Task: estimate the AM05 result for a (11-20)-oriented surface of Ga2PBi in R3m, #160 (8.4 Å slab).
Answer: ionization energy 4.28 eV

Experimentally, BaTe (cubic, Fm-3m) has an ionisation energy of 4.8 eV (298 K, photoelectric threshold).
Q: What does r2SCAN give for a (110)-oriented surface of B1 BaTe (22.6 Å slab)?
A: The ionization energy is 4.12 eV.

Task: estimate the LDA result for a (100)-oriented surface of ZrO2 in P42/nmc, #137 (16.3 Å slab).
Answer: ionization energy 6.05 eV

Experimentally, GaSe (phase not stated) has an ionisation energy of 5.4 eV.
Q: What does LDA give for a sheet of beta-GaSe in P63/mmc (2 layers)?
A: The ionization energy is 5.48 eV.

Q: What does SCAN give for a sheet of ordered GaTe0.5Se0.5 in P63mc, #186 (N = 2 layers) (remark: doubtful)?
A: The ionization energy is 5.71 eV.

Q: What does PBE give for the (010) surface of Ge2SiN4 in P21/m (4.6 Å film)?
A: The ionization energy is 6.00 eV.

Task: estimate the r²SCAN+D3(BJ) result for a sheet of BiSbSeTe2 in P2/m, #10 (N = 2 layers).
Answer: ionization energy 5.11 eV

Task: estimate the r2SCAN result for a (0001) film of Ce2O3 (≈12 Å thick, O → S substitution at the outermost O sites).
Answer: ionization energy 5.70 eV

Q: What does optB88-vdW give for a sheet of ordered SnPtS3.5Se0.5 in Cm, #8 (N = 2 layers) (remark: doubtful)?
A: The ionization energy is 6.54 eV.

Experimentally, GaN (P63mc) has an ionisation energy of 7.5 eV (p-type; sum of electron affinity and band gap).
Q: What does PBE give for a (110)-oriented surface of zincblende GaN (9.6 Å slab)?
A: The ionization energy is 5.77 eV.

Q: What does PBE+D3(BJ) give for a sheet of Hf3ZrSe8 in P2/m (2 layers)?
A: The ionization energy is 5.45 eV.

Q: What does PBE+D3 give for a (11-20)-oriented surface of ordered Sn0.5Ge0.25Si0.25 in R3m, #160 (H-capped slab of thickness 8.6 Å)?
A: The ionization energy is 4.33 eV.

Task: estimate the r2SCAN result for a sheet of ordered W0.5Mo0.5O3 in Pm, #6 (N = 2 layers) (remark: doubtful).
Answer: ionization energy 9.13 eV

Task: estimate the PBEsol result for the (110) surface of NaC in I41/acd (11.9 Å film).
Answer: ionization energy 4.94 eV

Q: What does HSE06 give for a sheet of GeBiSbTe4 in R3m, #160 (thickness 1 layer) (remark: doubtful)?
A: The ionization energy is 4.82 eV.

Q: What does revPBE give for the (100) surface of Zn3SSe2 in Cmc21 (11.7 Å film)?
A: The ionization energy is 5.78 eV.

Q: What does vdW-DF2 give for neutral V_Hf in a sheet of HfZrPtS6 (calculated in a cell of 36 atoms)?
A: The ionization energy is 6.65 eV.

Task: estimate the PBEsol result for a (010)-oriented surface of SnGeSb2Se2Te3 in Cm, #8 (5.9 Å slab).
Answer: ionization energy 4.47 eV

Task: estimate the PBEsol result for Fe_Cr in a sheet of GeCrTe3 (1 out of 6).
Answer: ionization energy 4.86 eV

Experimentally, Cu2SnS3 (Cc) has an ionisation energy of 5.18 eV (powder, photoemission yield spectroscopy).
Task: estimate the HSEsol result for a (010)-oriented surface of monoclinic Cu2SnS3 (5.8 Å slab).
Answer: ionization energy 5.68 eV

Q: What does PBE give for the (11-20) surface of GaAlP2 in P3m1 (5.8 Å film)?
A: The ionization energy is 5.72 eV.

Task: estimate the r2SCAN result for a (11-20)-oriented surface of ordered MgS0.5Se0.5 in R3m, #160 (14.2 Å slab).
Answer: ionization energy 6.51 eV

Task: estimate the SCAN result for the (010) surface of monoclinic HfO2 in P21/c (7.8 Å film).
Answer: ionization energy 3.94 eV

Q: What does PBEsol give for a (100)-oriented surface of Pb2SnSe2Te in Imm2, #44 (4.4 Å slab)?
A: The ionization energy is 4.56 eV.

Task: estimate the PBE result for a (001)-oriented surface of NaTmO2 in I41/amd, #141 (10.3 Å slab).
Answer: ionization energy 3.88 eV

Task: estimate the PBEsol result for the (100) surface of tetragonal WO3 in P4/ncc (5.3 Å film).
Answer: ionization energy 8.41 eV

Q: What does r2SCAN give for the (11-20) surface of Pb5S3Se2 in R-3m (4.2 Å film)?
A: The ionization energy is 4.99 eV.

Q: What does PBEsol give for the (001) surface of NaSb in P21/c (5.5 Å film)?
A: The ionization energy is 3.67 eV.

Task: estimate the vdW-DF2 result for a sheet of ordered W0.5Mo0.5Te2 in Cm, #8 (thickness 1 layer).
Answer: ionization energy 5.08 eV

Task: estimate the r2SCAN result for Al_Pb in a sheet of PbO (x_Al = 25%) (remark: doubtful).
Answer: ionization energy 2.72 eV

Q: What does PBE0@PBE give for a (11-20)-oriented surface of CuPt-ordered In0.5Al0.5P (4.0 Å slab)?
A: The ionization energy is 6.53 eV.

Task: estimate the PBE result for a (110)-oriented surface of CsTlClBr in P4mm, #99 (6.9 Å slab).
Answer: ionization energy 5.21 eV